Relaxed structures from a DFT study of Li on Zr's site in ZrO2 (P42/nmc)

They can include metastable forms and reference structures, such as a clean host or a free molecule. Learned potentials proposed many of the starting structures, and made any amorphous part.

A periodic cell (LiO40Zr19, charge +1), relaxed in r2SCAN with forces of up to 0.43 eV/Å left:
60
Lattice="3.6008 7.2017 -5.2272 3.6008 7.2017 5.2272 7.2017 -3.6008 -5.2272" pbc="T T T"
O 9.974 2.817 -8.034
O 8.055 4.524 -7.624
Zr 6.313 4.436 -6.536
Zr 9.774 4.581 -6.454
O 6.127 6.249 -5.557
O 6.398 2.688 -5.472
O 9.949 2.747 -5.452
O 13.523 9.831 -5.48
O 9.903 6.332 -5.354
O 8.001 8.057 -5.122
O 8.211 0.967 -5.003
O 8.105 4.549 -5.001
O 11.519 8.185 -4.988
O 4.418 8.064 -4.58
Zr 4.476 6.095 -4.062
Zr 8.152 -0.791 -3.972
Zr 8.137 9.793 -3.959
Zr 4.604 2.621 -3.923
Zr 8.167 2.734 -3.914
Zr 8.03 6.377 -3.893
Zr 11.796 10.025 -3.852
Zr 11.602 6.265 -3.662
O 2.763 2.471 -3.026
O 6.318 2.712 -2.884
O 10.025 2.687 -2.894
O 6.238 6.149 -2.93
O 9.954 9.852 -2.863
O 6.339 10.087 -2.925
O 6.419 -1.023 -2.778
O 9.762 6.277 -2.743
O 8.107 8.133 -2.561
O 8.278 11.735 -2.589
O 4.62 0.834 -2.466
O 4.427 4.427 -2.516
O 8.1 0.997 -2.415
O 11.741 8.012 -2.389
O 8.118 4.387 -2.318
Zr 6.452 11.815 -1.626
Zr 2.781 0.882 -1.425
Zr 6.232 4.469 -1.398
Li 6.55 7.672 -1.423
Zr 9.779 8.117 -1.376
Zr 6.346 0.854 -1.333
Zr 2.693 4.548 -1.27
Zr 9.86 4.52 -1.208
O 4.687 8.179 -1.167
O 2.597 2.665 -0.359
O 6.294 2.671 -0.249
O 6.37 6.1 -0.183
O 9.96 6.374 -0.207
O 5.409 10.815 -0.021
O 7.999 11.473 0.006
O 4.433 4.418 0.092
O 8.11 8.147 0.126
O 8.279 4.504 0.297
O 4.613 8.136 0.307
Zr 4.656 6.151 1.142
Zr 8.109 6.371 1.226
O 6.327 6.468 2.311
O 4.455 8.244 2.99

A periodic cell (LiO40Zr19, charge +1), relaxed in r2SCAN with forces of up to 0.30 eV/Å left:
60
Lattice="3.6008 7.2017 -5.2272 3.6008 7.2017 5.2272 7.2017 -3.6008 -5.2272" pbc="T T T"
O 9.964 2.865 -8.061
O 7.98 4.518 -7.641
Zr 6.241 4.443 -6.553
Zr 9.719 4.544 -6.502
O 6.256 6.201 -5.475
O 13.517 9.817 -5.468
O 9.969 2.71 -5.443
O 6.314 2.777 -5.43
O 9.782 6.37 -5.411
O 8.049 1.01 -5.088
O 4.388 4.422 -5.069
O 11.892 7.926 -5.104
O 8.141 4.47 -5.026
O 4.602 8.022 -4.772
O 7.797 8.136 -4.769
Zr 8.053 -0.813 -4.108
Zr 4.541 2.59 -3.989
Zr 4.494 6.12 -3.98
Zr 7.952 6.234 -3.984
Zr 11.756 9.817 -3.982
Zr 8.085 2.694 -3.877
Zr 8.132 9.912 -3.882
Zr 11.477 6.399 -3.765
O 6.235 10.23 -3.165
O 6.377 -1.14 -2.876
O 9.59 6.799 -2.873
O 9.951 9.805 -2.87
O 9.913 2.587 -2.835
O 6.301 2.735 -2.833
O 6.25 6.243 -2.821
O 8.013 0.912 -2.465
O 11.782 8.107 -2.464
O 8.176 11.723 -2.492
O 4.464 4.456 -2.439
O 8.144 4.509 -2.408
O 4.502 0.856 -2.211
O 7.868 8.794 -1.856
Zr 6.308 11.584 -1.485
Zr 2.623 0.868 -1.301
Zr 6.338 0.892 -1.335
Zr 6.282 4.527 -1.321
Zr 2.729 4.594 -1.339
Li 6.384 7.683 -1.321
Zr 9.846 4.369 -1.241
Zr 9.904 8.134 -1.223
O 4.593 8.251 -1.197
O 7.107 9.569 -0.848
O 2.486 2.745 -0.557
O 10.147 6.211 -0.423
O 6.376 2.619 -0.218
O 6.33 6.178 -0.098
O 4.487 4.426 0.147
O 8.188 4.452 0.238
O 4.479 8.186 0.278
O 8.581 7.931 0.48
Zr 4.536 6.205 1.227
Zr 8.001 6.222 1.361
O 6.261 9.757 1.932
O 6.222 6.442 2.414
O 4.337 8.247 2.832

A periodic cell (LiO40Zr19, charge -1), relaxed in r2SCAN with forces of up to 0.15 eV/Å left:
60
Lattice="3.6008 7.2017 -5.2272 3.6008 7.2017 5.2272 7.2017 -3.6008 -5.2272" pbc="T T T"
O 9.886 2.674 -8.099
O 8.119 4.572 -7.598
Zr 10.007 4.554 -6.565
Zr 6.38 4.436 -6.53
O 9.931 2.682 -5.508
O 6.335 6.218 -5.5
O 13.465 9.816 -5.484
O 6.314 2.753 -5.431
O 9.774 6.364 -5.435
O 7.989 0.907 -4.973
O 8.143 4.433 -4.987
O 4.414 4.482 -4.981
O 11.856 7.913 -5.029
O 7.795 8.129 -4.628
Zr 8.085 -1.024 -3.977
Zr 7.979 6.179 -3.972
Zr 11.724 9.72 -3.967
Zr 4.544 2.644 -3.939
Zr 8.129 2.648 -3.884
Zr 4.502 6.228 -3.884
Zr 11.457 6.289 -3.802
Zr 8.151 9.951 -3.85
O 6.259 10.337 -3.166
O 9.988 2.627 -2.872
O 6.303 -0.84 -2.837
O 6.338 2.752 -2.843
O 6.275 6.128 -2.849
O 9.611 6.689 -2.809
O 9.973 9.824 -2.831
O 4.482 8.152 -2.464
O 4.459 4.415 -2.355
O 8.162 4.476 -2.37
O 11.709 8.041 -2.368
O 8.255 11.743 -2.407
O 8.102 1.032 -2.327
O 4.486 1.099 -2.125
O 7.831 8.805 -1.82
Zr 6.405 11.642 -1.452
Zr 6.352 0.898 -1.357
Li 6.102 7.836 -1.36
Zr 2.638 0.854 -1.299
Zr 2.688 4.531 -1.327
Zr 6.29 4.503 -1.29
Zr 9.868 4.358 -1.244
Zr 9.884 8.083 -1.143
O 7.05 9.585 -0.819
O 2.494 2.705 -0.488
O 9.993 6.156 -0.263
O 6.311 2.607 -0.189
O 6.342 6.231 -0.177
O 0.942 0.759 0.221
O 4.507 4.476 0.208
O 8.113 4.389 0.256
O 4.345 8.169 0.263
O 8.522 7.984 0.53
Zr 4.578 6.337 1.19
Zr 8.061 6.184 1.291
O 6.232 9.822 1.921
O 6.305 6.488 2.359
O 4.378 8.243 2.874

A periodic cell (LiO96Zr47, charge -1), relaxed in r2SCAN:
144
Lattice="0 -7.2017 10.4544 7.2017 -10.8025 0 7.2017 10.8025 0" pbc="T T T"
O 4.472 -2.773 0.24
O 0.896 0.861 0.198
O 4.479 -6.316 0.275
O 8.024 -6.299 0.271
O 8.006 -2.654 0.319
O 11.625 -2.688 0.293
O 8.028 0.922 0.272
O 11.646 0.907 0.261
O 8.037 4.5 0.283
O 4.447 4.563 0.253
O 8.091 8.129 0.277
O 4.363 0.928 0.535
Zr 8.072 -8.16 1.273
Zr 4.472 -4.543 1.322
Zr 8.06 -4.515 1.305
Zr 11.691 -4.47 1.327
Zr 4.428 -1.002 1.257
Zr 11.691 -0.894 1.312
Zr 8.062 2.704 1.339
Zr 11.665 2.682 1.31
Zr 8.091 6.325 1.297
Zr 0.937 -0.87 1.362
Zr 7.98 -0.84 1.368
Zr 4.449 2.791 1.355
O 9.802 -7.64 2.152
O 6.274 -8.023 2.343
O 2.683 -4.503 2.331
O 13.5 -0.913 2.34
O 9.864 -0.842 2.275
O 6.107 -0.517 2.349
O 9.885 2.72 2.333
O 6.304 6.416 2.335
O 9.87 -4.471 2.362
O 6.245 -4.449 2.354
O 2.72 -0.927 2.365
O 6.286 2.681 2.366
O 8.072 -9.839 2.758
O 4.459 -6.27 2.897
O 8.02 -6.129 2.941
O 0.918 -2.654 2.91
O 4.531 -2.652 2.891
O 8.026 -2.58 2.894
O 11.664 -2.649 2.896
O 8.118 0.935 2.906
O 11.727 0.927 2.881
O 8.076 4.53 2.884
O 4.565 4.613 2.854
O 4.206 1.643 3.41
Zr 9.912 -6.308 3.83
Zr 6.402 -9.891 3.874
Zr 6.245 -6.359 3.874
Zr 9.855 -2.702 3.919
Zr 13.491 -2.671 3.913
Zr 2.717 -2.577 3.941
Li 2.483 0.663 3.916
Zr 9.918 0.908 3.905
Zr 6.3 4.531 3.922
Zr 2.657 -6.23 3.957
Zr 6.294 -2.825 4.009
Zr 6.307 0.915 4.025
O 10.642 -8.401 4.441
O 6.246 -11.663 4.933
O 9.908 -4.49 4.94
O 6.492 -0.988 4.88
O 9.841 -0.902 4.923
O 9.863 2.721 4.944
O 6.265 -8.088 4.995
O 6.426 -4.644 5.001
O 13.478 -4.492 4.957
O 2.707 -4.415 4.954
O 6.377 2.8 4.993
O 2.779 -0.942 5.107
O 4.404 -9.898 5.516
O 8.03 -9.885 5.484
O 8.429 -6.518 5.483
O 4.434 -6.297 5.541
O 11.642 -6.307 5.485
O 4.657 -2.757 5.526
O 8.131 -2.793 5.532
O 0.823 -2.658 5.497
O 11.687 -2.693 5.498
O 8.053 0.918 5.506
O 8.162 4.561 5.497
O 4.969 0.797 5.705
Zr 8.127 -11.664 6.512
Zr 11.77 -8.158 6.484
Zr 4.44 -8.132 6.53
Zr 8.149 -4.625 6.495
Zr 0.89 -4.45 6.536
Zr 11.692 -4.514 6.495
Zr 8.062 -0.94 6.498
Zr 11.703 -0.902 6.535
Zr 8.095 2.734 6.509
Zr 7.974 -8.186 6.609
Zr 4.494 -4.525 6.606
Zr 4.447 -0.941 6.57
O 9.905 -8.226 7.319
O 9.885 -0.911 7.549
O 6.3 -11.692 7.561
O 2.676 -8.087 7.581
O 6.212 -8.092 7.625
O 2.679 -4.504 7.56
O 6.334 -4.547 7.577
O 9.911 -4.544 7.572
O 13.477 -4.501 7.561
O 6.302 -0.979 7.58
O 6.324 2.7 7.597
O 9.871 -11.685 7.652
O 8.087 -13.522 8.11
O 4.47 -9.917 8.112
O 8.059 -9.869 8.134
O 8.094 -6.363 8.103
O 11.689 -6.353 8.094
O 0.878 -6.29 8.085
O 4.471 -2.73 8.126
O 8.106 -2.736 8.119
O 11.689 -2.692 8.117
O 8.081 0.876 8.104
O 4.482 -6.249 8.226
O 4.492 0.878 8.174
Zr 6.298 -13.524 9.148
Zr 2.662 -9.933 9.125
Zr 9.921 -6.27 9.133
Zr 13.491 -6.334 9.125
Zr 6.308 -2.682 9.142
Zr 9.888 -2.7 9.127
Zr 6.3 0.91 9.15
Zr 6.261 -9.919 9.177
Zr 9.888 -9.904 9.16
Zr 2.649 -6.303 9.164
Zr 6.315 -6.275 9.181
Zr 2.674 -2.683 9.182
O 9.851 -8.08 10.078
O 2.646 -4.499 10.139
O 6.281 -15.339 10.174
O 6.284 -11.719 10.182
O 9.801 -11.683 10.225
O 2.722 -8.129 10.178
O 6.204 -8.094 10.214
O 13.431 -8.104 10.191
O 6.209 -4.489 10.196
O 9.869 -4.5 10.179
O 6.279 -0.882 10.192
O 9.841 -0.919 10.174

A periodic cell (LiO40Zr19, charge +3), relaxed in r2SCAN with forces of up to 0.21 eV/Å left:
60
Lattice="3.6008 7.2017 -5.2272 3.6008 7.2017 5.2272 7.2017 -3.6008 -5.2272" pbc="T T T"
O 9.988 6.037 -8.088
O 10.011 2.897 -8.023
O 7.975 4.448 -7.671
Zr 6.232 4.415 -6.559
Zr 9.7 4.562 -6.548
O 6.199 6.151 -5.45
O 6.278 2.767 -5.38
O 10.094 2.834 -5.405
O 9.804 6.332 -5.366
O 13.504 9.834 -5.439
O 8.121 1.053 -5.11
O 8.125 4.459 -5.085
O 11.857 7.953 -5.113
O 4.617 8.016 -4.772
O 7.785 8.11 -4.774
Zr 8.06 -0.813 -4.117
Zr 4.473 6.071 -4.034
Zr 7.939 6.205 -3.99
Zr 11.744 9.847 -3.968
Zr 8.116 9.934 -3.953
Zr 4.568 2.547 -3.916
Zr 8.066 2.724 -3.864
Zr 11.431 6.46 -3.744
O 6.236 10.23 -3.19
O 9.883 2.572 -2.812
O 6.315 2.745 -2.776
O 6.216 6.241 -2.802
O 9.546 6.83 -2.827
O 9.888 9.742 -2.819
O 7.98 0.896 -2.486
O 4.427 4.403 -2.487
O 11.832 8.113 -2.476
O 8.167 11.726 -2.519
O 8.146 4.524 -2.438
O 4.514 0.887 -2.219
O 7.82 8.867 -1.842
Zr 6.262 11.666 -1.526
Li 6.39 7.507 -1.375
Zr 2.612 0.857 -1.291
Zr 6.341 0.889 -1.309
Zr 6.267 4.516 -1.325
Zr 2.761 4.674 -1.29
Zr 9.841 4.387 -1.243
Zr 9.973 8.134 -1.189
O 4.798 8.481 -1.07
O 7.064 9.507 -0.929
O 2.526 2.758 -0.613
O 10.18 6.217 -0.411
O 6.349 2.625 -0.173
O 6.314 6.179 -0.07
O 4.48 4.455 0.119
O 7.876 11.511 0.09
O 8.167 4.462 0.212
O 4.633 8.266 0.28
O 8.554 7.918 0.441
Zr 4.563 6.214 1.291
Zr 8.009 6.217 1.357
O 6.219 9.624 1.841
O 6.263 6.415 2.457
O 4.316 8.194 2.803

A periodic cell (LiO40Zr19, charge +3, atomic moments summing to 1.7 μB), relaxed in r2SCAN with forces of up to 0.32 eV/Å left:
60
Lattice="3.6008 7.2017 -5.2272 3.6008 7.2017 5.2272 7.2017 -3.6008 -5.2272" pbc="T T T"
O 9.992 2.885 -8.009
O 7.95 4.446 -7.692
Zr 6.221 4.418 -6.55
Zr 9.674 4.561 -6.565
O 6.199 6.163 -5.453
O 6.292 2.761 -5.377
O 10.101 2.864 -5.375
O 9.81 6.319 -5.359
O 13.501 9.833 -5.432
O 8.135 1.054 -5.103
O 8.104 4.464 -5.097
O 11.847 7.954 -5.116
O 4.611 8.015 -4.775
O 7.782 8.11 -4.77
Zr 8.067 -0.816 -4.104
Zr 4.463 6.07 -4.022
Zr 7.932 6.206 -3.988
Zr 11.727 9.848 -3.962
Zr 4.598 2.557 -3.919
Zr 8.087 2.734 -3.863
Zr 8.107 9.933 -3.948
Zr 11.41 6.463 -3.75
O 6.236 10.214 -3.156
O 6.366 -1.16 -2.866
O 9.888 2.568 -2.793
O 6.331 2.755 -2.779
O 6.213 6.214 -2.808
O 9.54 6.842 -2.829
O 9.878 9.743 -2.82
O 7.98 0.896 -2.488
O 4.411 4.381 -2.479
O 11.83 8.103 -2.474
O 8.164 11.737 -2.52
O 8.16 4.527 -2.444
O 4.517 0.914 -2.208
O 7.82 8.837 -1.821
Zr 6.252 11.667 -1.515
Li 6.33 7.492 -1.396
Zr 2.617 0.863 -1.288
Zr 6.344 0.885 -1.306
Zr 6.279 4.514 -1.321
Zr 2.764 4.688 -1.27
Zr 9.848 4.384 -1.238
Zr 9.978 8.129 -1.19
O 4.686 8.38 -1.15
O 7.143 9.523 -0.889
O 2.529 2.76 -0.605
O 10.201 6.217 -0.418
O 6.345 2.627 -0.176
O 6.314 6.172 -0.074
O 4.475 4.459 0.127
O 7.908 11.529 0.106
O 8.169 4.463 0.2
O 4.754 8.309 0.234
O 8.579 7.916 0.457
Zr 4.573 6.225 1.298
Zr 7.998 6.224 1.343
O 6.211 9.618 1.795
O 6.265 6.435 2.455
O 4.308 8.203 2.776

A periodic cell (LiO40Zr19, atomic moments summing to 0.9 μB), relaxed in r2SCAN with forces of up to 0.20 eV/Å left:
60
Lattice="3.6008 7.2017 -5.2272 3.6008 7.2017 5.2272 7.2017 -3.6008 -5.2272" pbc="T T T"
O 9.886 2.646 -8.123
O 8.085 4.47 -7.647
Zr 9.976 4.56 -6.561
Zr 6.358 4.427 -6.544
O 9.922 2.701 -5.51
O 6.296 6.19 -5.484
O 13.482 9.871 -5.494
O 6.329 2.744 -5.425
O 9.776 6.37 -5.404
O 8.019 0.891 -4.98
O 4.348 4.417 -5.024
O 8.146 4.445 -5.021
O 11.867 7.94 -5.032
O 7.792 8.113 -4.595
Zr 7.995 6.17 -3.962
Zr 8.072 -1.033 -3.928
Zr 4.58 2.634 -3.87
Zr 8.127 2.665 -3.908
Zr 4.493 6.222 -3.917
Zr 11.687 9.764 -3.933
Zr 8.094 9.997 -3.933
Zr 11.474 6.309 -3.806
O 6.245 10.313 -3.118
O 9.986 2.637 -2.881
O 6.279 -0.861 -2.796
O 6.359 2.772 -2.822
O 6.277 6.17 -2.833
O 9.626 6.646 -2.753
O 9.878 9.732 -2.82
O 4.45 8.122 -2.479
O 8.086 1.032 -2.35
O 4.48 4.42 -2.385
O 8.166 4.478 -2.401
O 11.725 8.035 -2.36
O 8.243 11.745 -2.437
O 4.502 1.116 -2.099
O 7.782 8.853 -1.767
Zr 6.378 11.758 -1.487
Li 5.954 7.644 -1.425
Zr 2.647 0.855 -1.281
Zr 6.366 0.899 -1.329
Zr 9.868 4.41 -1.266
Zr 6.311 4.511 -1.294
Zr 2.721 4.553 -1.335
Zr 9.97 8.061 -1.11
O 7.113 9.559 -0.839
O 2.612 2.721 -0.452
O 6.293 2.619 -0.181
O 9.997 6.153 -0.212
O 6.354 6.258 -0.169
O 0.974 0.788 0.216
O 8.088 4.399 0.222
O 4.522 4.529 0.175
O 4.387 8.195 0.228
O 8.521 7.988 0.533
Zr 4.611 6.379 1.198
Zr 8.068 6.184 1.279
O 6.246 9.799 1.936
O 6.332 6.478 2.381
O 4.395 8.227 2.855

A periodic cell (LiO96Zr47, atomic moments summing to 0.9 μB), relaxed in r2SCAN:
144
Lattice="0 -7.2017 10.4544 7.2017 -10.8025 0 7.2017 10.8025 0" pbc="T T T"
O 4.479 -2.758 0.238
O 0.929 0.901 0.199
O 4.462 4.62 0.221
O 4.491 -6.294 0.265
O 8.056 -6.278 0.252
O 11.659 -2.66 0.283
O 8.006 -2.621 0.308
O 8.027 0.943 0.278
O 11.666 0.931 0.254
O 8.034 4.503 0.291
O 8.108 8.148 0.28
O 4.345 0.948 0.561
Zr 8.066 -8.127 1.275
Zr 4.46 -4.525 1.323
Zr 8.048 -4.49 1.279
Zr 11.708 -4.424 1.328
Zr 4.438 -0.984 1.26
Zr 11.707 -0.87 1.306
Zr 11.663 2.709 1.302
Zr 4.43 2.852 1.279
Zr 8.086 6.341 1.286
Zr 0.942 -0.842 1.363
Zr 7.989 -0.826 1.368
Zr 8.038 2.719 1.356
O 9.802 -7.641 2.162
O 6.274 -7.997 2.344
O 2.669 -4.52 2.341
O 6.24 -4.421 2.344
O 9.879 -0.842 2.28
O 9.884 2.728 2.332
O 6.317 6.431 2.345
O 9.87 -4.469 2.355
O 2.737 -0.861 2.391
O 13.503 -0.914 2.35
O 6.117 -0.522 2.383
O 6.226 2.622 2.389
O 8.053 -9.826 2.75
O 4.565 4.617 2.828
O 4.455 -6.26 2.893
O 8.005 -6.1 2.911
O 4.518 -2.654 2.882
O 11.669 -2.653 2.89
O 0.934 -2.629 2.902
O 8.035 -2.567 2.89
O 8.146 0.94 2.912
O 11.739 0.942 2.868
O 8.052 4.487 2.887
O 4.191 1.723 3.456
Zr 9.883 -6.191 3.777
Zr 6.395 -9.874 3.881
Zr 6.231 -6.347 3.873
Zr 2.646 -6.227 3.949
Zr 9.861 -2.65 3.912
Zr 13.5 -2.662 3.918
Zr 2.718 -2.597 3.939
Li 2.325 0.498 3.918
Zr 9.954 0.93 3.906
Zr 6.284 4.521 3.931
Zr 6.294 -2.819 3.994
Zr 6.406 0.886 4.072
O 10.725 -8.392 4.392
O 6.285 -11.64 4.94
O 9.951 -4.45 4.932
O 6.514 -0.997 4.914
O 9.871 -0.876 4.934
O 6.298 -8.071 5.001
O 6.459 -4.63 4.991
O 13.449 -4.51 4.955
O 2.707 -4.417 4.959
O 9.874 2.728 4.953
O 6.385 2.79 5.018
O 2.774 -0.972 5.119
O 4.443 -9.877 5.504
O 8.098 -9.866 5.461
O 8.472 -6.501 5.46
O 11.612 -6.358 5.463
O 4.462 -6.286 5.534
O 4.675 -2.759 5.514
O 8.171 -2.781 5.534
O 0.805 -2.667 5.491
O 11.73 -2.675 5.498
O 8.067 0.921 5.516
O 8.166 4.566 5.495
O 4.95 0.797 5.688
Zr 8.146 -11.659 6.509
Zr 4.473 -8.116 6.539
Zr 8.173 -4.611 6.492
Zr 11.715 -4.515 6.475
Zr 0.915 -4.448 6.544
Zr 8.093 -0.947 6.528
Zr 11.731 -0.887 6.534
Zr 8.139 2.754 6.519
Zr 8.004 -8.168 6.601
Zr 11.834 -8.169 6.553
Zr 4.518 -4.518 6.613
Zr 4.475 -0.951 6.566
O 9.934 -8.248 7.301
O 6.319 -11.684 7.565
O 2.708 -8.07 7.59
O 6.243 -8.074 7.628
O 2.7 -4.494 7.559
O 6.368 -4.541 7.577
O 9.938 -4.544 7.566
O 13.495 -4.506 7.558
O 6.319 -0.968 7.592
O 9.922 -0.909 7.558
O 6.378 2.703 7.629
O 9.903 -11.667 7.65
O 8.108 -13.503 8.093
O 4.494 -9.897 8.107
O 8.074 -9.863 8.119
O 8.13 -6.363 8.098
O 11.721 -6.366 8.087
O 0.909 -6.277 8.088
O 4.496 -2.725 8.112
O 8.131 -2.716 8.121
O 11.712 -2.698 8.106
O 8.116 0.87 8.11
O 4.51 -6.233 8.229
O 4.533 0.917 8.178
Zr 6.318 -13.499 9.135
Zr 2.692 -9.916 9.133
Zr 9.911 -9.874 9.139
Zr 13.525 -6.301 9.131
Zr 9.953 -6.241 9.136
Zr 6.33 -2.656 9.141
Zr 9.921 -2.682 9.126
Zr 6.283 -9.894 9.177
Zr 2.68 -6.28 9.179
Zr 6.352 -6.26 9.174
Zr 2.692 -2.637 9.171
Zr 6.342 0.939 9.168
O 9.87 -8.057 10.075
O 2.702 -4.459 10.134
O 6.302 -15.311 10.175
O 6.309 -11.701 10.179
O 9.807 -11.64 10.22
O 2.731 -8.114 10.189
O 6.201 -8.068 10.223
O 13.474 -8.07 10.211
O 6.201 -4.469 10.199
O 9.882 -4.48 10.182
O 6.314 -0.861 10.2
O 9.849 -0.908 10.181

A periodic cell (LiO40Zr19, charge +2, atomic moments summing to 0.9 μB), relaxed in r2SCAN with forces of up to 0.24 eV/Å left:
60
Lattice="3.6008 7.2017 -5.2272 3.6008 7.2017 5.2272 7.2017 -3.6008 -5.2272" pbc="T T T"
O 9.992 2.863 -8.067
O 7.976 4.44 -7.675
Zr 6.239 4.417 -6.572
Zr 9.73 4.54 -6.512
O 6.225 6.162 -5.472
O 13.514 9.851 -5.468
O 9.988 2.728 -5.445
O 6.31 2.762 -5.41
O 9.77 6.37 -5.398
O 8.077 0.996 -5.086
O 8.138 4.465 -5.06
O 11.882 7.947 -5.11
O 4.629 8.016 -4.758
O 7.786 8.119 -4.737
Zr 8.062 -0.829 -4.076
Zr 4.487 6.079 -4.021
Zr 7.969 6.214 -3.987
Zr 11.728 9.846 -3.952
Zr 8.091 9.954 -3.952
Zr 4.572 2.569 -3.904
Zr 8.082 2.707 -3.899
Zr 11.484 6.42 -3.771
O 6.232 10.219 -3.134
O 6.367 -1.149 -2.865
O 9.903 2.601 -2.837
O 6.327 2.749 -2.8
O 6.242 6.251 -2.823
O 9.592 6.781 -2.828
O 9.866 9.746 -2.843
O 7.999 0.916 -2.473
O 4.473 4.436 -2.467
O 11.796 8.122 -2.457
O 8.167 11.737 -2.513
O 8.148 4.52 -2.433
O 4.511 0.906 -2.197
O 7.818 8.847 -1.807
Zr 6.277 11.695 -1.524
Li 6.289 7.542 -1.4
Zr 2.627 0.859 -1.277
Zr 6.349 0.897 -1.308
Zr 9.84 4.399 -1.262
Zr 6.296 4.529 -1.324
Zr 2.754 4.611 -1.337
Zr 9.975 8.113 -1.191
O 4.627 8.352 -1.191
O 7.129 9.532 -0.874
O 2.558 2.748 -0.533
O 10.158 6.201 -0.382
O 6.353 2.63 -0.193
O 6.324 6.202 -0.099
O 4.5 4.466 0.12
O 7.913 11.538 0.114
O 8.162 4.458 0.21
O 4.487 8.219 0.265
O 8.568 7.929 0.472
Zr 4.565 6.244 1.234
Zr 8.017 6.215 1.348
O 6.258 9.748 1.924
O 6.261 6.429 2.426
O 4.354 8.22 2.831

A periodic cell (LiO96Zr47, charge +1), relaxed in r2SCAN with forces of up to 0.10 eV/Å left:
144
Lattice="0 -7.2017 10.4544 7.2017 -10.8025 0 7.2017 10.8025 0" pbc="T T T"
O 8.063 -6.156 0.161
O 4.445 -2.734 0.199
O 8.047 -2.594 0.21
O 8.071 0.927 0.205
O 11.746 0.931 0.223
O 8.067 4.487 0.227
O 4.427 4.56 0.215
O 8.105 8.04 0.207
O 4.564 -6.314 0.256
O 11.756 -2.649 0.255
O 4.307 0.948 0.478
O 1.005 0.925 0.58
Zr 8.085 -7.918 1.198
Zr 4.38 -0.979 1.238
Zr 4.501 -4.516 1.259
Zr 11.709 -4.456 1.258
Zr 8.073 -4.383 1.273
Zr 0.918 -1.002 1.264
Zr 11.699 -0.871 1.289
Zr 7.942 -0.81 1.341
Zr 8.085 2.708 1.292
Zr 11.706 2.704 1.307
Zr 4.465 2.805 1.33
Zr 8.116 6.265 1.291
O 9.822 -7.712 2.167
O 9.846 -0.885 2.207
O 2.725 -4.547 2.301
O 6.26 -4.421 2.318
O 9.884 -4.446 2.324
O 6.076 -0.485 2.309
O 6.31 2.714 2.327
O 9.885 2.764 2.303
O 6.317 6.411 2.301
O 6.363 -8.242 2.388
O 2.678 -0.844 2.369
O 13.568 -0.703 2.361
O 8.019 -6.198 2.804
O 0.919 -2.663 2.84
O 4.513 -2.62 2.843
O 8.017 -2.593 2.818
O 8.104 0.929 2.832
O 11.61 0.918 2.82
O 4.567 4.621 2.809
O 4.546 -6.364 2.877
O 11.714 -2.584 2.856
O 8.091 4.556 2.877
O 4.268 1.66 3.378
Zr 9.93 -6.312 3.789
Zr 6.32 -6.389 3.881
Zr 2.713 -6.252 3.928
Zr 9.872 -2.685 3.864
Zr 13.508 -2.708 3.896
Zr 2.716 -2.606 3.908
Li 2.812 0.515 3.893
Zr 9.834 0.915 3.883
Zr 6.299 4.514 3.887
Zr 6.102 -9.913 3.97
O 8.197 -9.804 3.995
Zr 6.282 -2.821 3.966
Zr 6.303 0.923 3.999
O 10.724 -8.382 4.412
O 6.538 -0.974 4.814
O 6.448 -4.643 4.949
O 9.902 -4.486 4.882
O 13.468 -4.513 4.93
O 2.764 -4.428 4.915
O 9.872 -0.883 4.888
O 9.921 2.697 4.931
O 6.299 -11.718 4.972
O 6.378 2.8 4.982
O 6.272 -8.076 5.053
O 2.767 -1.002 5.118
O 8.388 -6.487 5.395
O 11.614 -6.307 5.449
O 0.846 -2.737 5.44
O 4.511 -9.91 5.457
O 8.129 -9.869 5.465
O 4.435 -6.295 5.527
O 8.149 -2.767 5.467
O 4.692 -2.749 5.489
O 11.677 -2.705 5.458
O 8.076 0.942 5.45
O 8.197 4.54 5.52
O 4.955 0.771 5.655
Zr 11.776 -8.169 6.443
Zr 8.051 -0.917 6.45
Zr 8.121 -11.806 6.506
Zr 4.425 -8.106 6.525
Zr 8.143 -4.559 6.452
Zr 11.69 -4.531 6.455
Zr 11.7 -0.94 6.524
Zr 8.081 2.72 6.533
Zr 7.955 -8.063 6.626
Zr 0.885 -4.497 6.552
Zr 4.47 -4.516 6.563
Zr 4.444 -0.951 6.56
O 9.9 -8.186 7.274
O 6.324 -4.559 7.537
O 2.676 -4.484 7.54
O 9.909 -4.548 7.532
O 13.469 -4.495 7.546
O 6.314 -0.977 7.539
O 9.871 -0.905 7.512
O 6.3 -11.705 7.551
O 9.863 -11.684 7.638
O 2.67 -8.091 7.571
O 6.195 -8.054 7.643
O 6.312 2.711 7.588
O 8.088 -13.483 8.034
O 8.042 -9.843 8.014
O 8.075 0.882 8.05
O 4.469 -9.916 8.058
O 8.093 -6.368 8.053
O 11.699 -6.335 8.06
O 8.104 -2.766 8.058
O 4.476 -2.711 8.083
O 11.679 -2.669 8.08
O 4.486 0.879 8.122
O 0.876 -6.272 8.209
O 4.452 -6.248 8.21
Zr 6.284 -13.466 9.105
Zr 2.658 -9.95 9.079
Zr 6.254 -9.871 9.121
Zr 9.867 -9.859 9.079
Zr 6.297 -6.264 9.142
Zr 13.437 -6.296 9.137
Zr 9.928 -6.248 9.096
Zr 6.299 -2.695 9.094
Zr 9.875 -2.703 9.086
Zr 2.685 -2.614 9.146
Zr 6.287 0.906 9.123
Zr 2.665 -6.273 9.232
O 9.974 -8.057 10.02
O 2.585 -4.426 10.107
O 6.265 -0.912 10.143
O 9.897 -0.942 10.139
O 6.367 -15.281 10.158
O 6.267 -11.654 10.153
O 9.887 -11.602 10.197
O 2.654 -8.145 10.166
O 6.202 -8.069 10.207
O 13.577 -8.089 10.183
O 6.208 -4.488 10.171
O 9.932 -4.49 10.155
